DFT results

compound & symmetry & system & method & remark & result & expt. \\
\hline
orthorhombic LaO4Ta & - & - & DFT (r2SCAN) & - & mean atomic volume 13.7 A^3/atom & volume 13.72 Å³/atom (diffraction) \\
NbAg$_3$S$_4$ & P$\bar{4}$3m & holmium atom occupying a silver lattice site, in the growth that favours it most & r2SCAN+rVV10 with HSE06 band edges & - & ΔH_f (E_F = E_VBM + E_g/2) 3.49 eV & - \\
Sb2Se3 & Fdd2 & (100) surface plane, top layer Sb, then Se, from the bulk band edges & r2SCAN+rVV10 & - & ionization energy 4.42 eV & Sb2Se3 (orthorhombic, Pbnm setting, Pnma): ionisation energy 5.13 eV ((100) face, XPS valence band edge and secondary electron cut-off) \\
CO4Pb2 & P212121 & neutral Va_C, C-rich limit & DFT (r2SCAN) & - & E_form 6.27 eV & - \\
OS2Y2 & P21/c & (001) surface plane, top layer S, then S and O & DFT (r2SCAN) & - & occupied surface-state energy relative to the VBM 0.11 eV; isotropic surface stress f (tensile positive) 0.5 N/m & - \\
ordered W0.5Mo0.5Se2 & Cmm2 & Mo_W, under the most favorable growth conditions for the defect & r2SCAN+rVV10 with HSE06 band edges & - & formation energy at the VBM for charge state 0 -0.03 eV; formation energy at the VBM for charge state -2 3.75 eV & - \\
Ag2BaS4Si & I222 & (001) surface plane, top layer Ag, then 2 S & DFT (r2SCAN) & - & specific surface energy 0.37 J/m^2 & - \\
Cr2O11Te4 & P21/c & (001) surface plane, top layer O, then O and Te & r2SCAN+U & - & magnetic moment within the atomic spheres of the uppermost Cr atoms 2.28 μB & - \\
I2OPa & R3m & - & r2SCAN+rVV10 & - & mean atomic volume 27.1 A^3/atom & - \\
PtS & P42/m & interstitial H & r2SCAN with HSE06 band edges & - & ε(+1/0) − E_v 1.21 eV; E_c − ε(+1/0) 0.04 eV & - \\
SrB2O4 & Pbcn & Si on B's site & r2SCAN with HSE06 band edges & - & 0–0 transition energy for hole capture starting from charge state -1 4.29 eV; reorganization energy for hole capture by the q = -1 defect 2.15 eV; average phonon energy ⟨ħω⟩ for hole trapping at a defect of charge -1 74 meV; classical energy barrier for hole capture by multiphonon emission at charge -1 0.53 eV; PL band maximum ħω_max for radiative capture of a VBM hole in charge state -1 2.14 eV; free-to-bound emission linewidth at room temperature (hole capture in charge state -1) 1.00 eV & - \\
spinel O4Sc2Zn & - & Zn_Sc & r2SCAN with HSE06 band edges & further charges may be stable & ε(0/-1) − E_v 1.20 eV; E_c − ε(0/-1) 3.68 eV & - \\
B3Ca4KO9 & Ama2 & F_O, Wyckoff site 4b, x = 0.25, y = 0.03, z = 0.59, growth conditions minimizing the defect formation energy & r2SCAN with HSE06 band edges & - & ΔH_f (E_F = E_VBM + E_g/2) 0.47 eV & - \\
ordered ZnSe0.75S0.25 & P-43m & Va_S, under the most favorable growth conditions for the defect & r2SCAN with HSE06 band edges & further charges may be stable & formation energy at the VBM for charge state +2 -0.85 eV; formation energy at the VBM for charge state +1 1.12 eV; formation energy at the VBM for charge state 0 2.14 eV; formation energy at the VBM for charge state -1 4.63 eV; formation energy at the VBM for charge state -2 6.94 eV; formation energy at the VBM for charge state -3 10.51 eV & - \\
SrMg2Sb2 & P-3m1 & interstitial Mg & r2SCAN+rVV10 with HSE06 band edges & further charges may be stable & unpaired-spin count for q = +2 0.00; unpaired-spin count for q = +1 1; unpaired-spin count for q = 0 0.00 & - \\
GdTi0.625Sc0.375O3 & Pnma & configurationally random alloy & r2SCAN+U & - & site-averaged size of the atomic-sphere spin moment on gadolinium 6.84 μB; site-averaged size of the atomic-sphere spin moment on titanium 0.66 μB & - \\
AgSe2Tm & P212121 & As_Se, 4a site (0.23, 0.58, 0.73), most favorable growth conditions for the defect & r2SCAN with HSE06 band edges & - & formation energy at the VBM for charge state -1 2.22 eV & - \\
Br2Fe2O5Sr3 & I4/mmm & - & hybrid DFT (HSE06) & - & calculated electronic band gap of a single layer 3.67 eV & - \\
LaMnO6Sb & P312 & (11-20) surface plane, top layer O, then O and O & r2SCAN+U & - & specific surface energy 1.44 J/m^2 & - \\
B6Ho2Re & Pbam & (010) surface plane, top layer B, then B & DFT (r2SCAN) & - & E_vac − E_F 4.71 eV & - \\
HfI4 & C2/c & interstitial Cu, in the growth that favours it most & r2SCAN+rVV10 with HSE06 band edges & - & formation energy at the VBM for charge state +2 -0.70 eV; formation energy at the VBM for charge state +1 -0.90 eV; formation energy at the VBM for charge state 0 1.27 eV; formation energy at the VBM for charge state -1 3.85 eV & - \\
AuAsS & Pca21 & O on S's site, in the growth that favours it most & r2SCAN+rVV10 with HSE06 band edges & - & formation energy at the VBM for charge state 0 1.23 eV; formation energy at the VBM for charge state -1 2.49 eV; formation energy at the VBM for charge state -2 3.16 eV & - \\
Ca2Se3Sr & P-3m1 & N_Se, Wyckoff position 2d (1/3, 2/3, 0.82), most favorable growth conditions for the defect & r2SCAN+rVV10 with HSE06 band edges & - & formation energy at the VBM for charge state +3 1.85 eV; formation energy at the VBM for charge state +2 1.42 eV; formation energy at the VBM for charge state +1 1.90 eV; formation energy at the VBM for charge state 0 2.17 eV; formation energy at the VBM for charge state -1 3.21 eV & - \\
clinopyroxene CaGe2O6Zn & C2/c & zinc-site vanadium & r2SCAN with HSE06 band edges & further charges may be stable & unpaired-spin count for q = +3 0.00; unpaired-spin count for q = +2 1; unpaired-spin count for q = +1 2; unpaired-spin count for q = 0 3 & - \\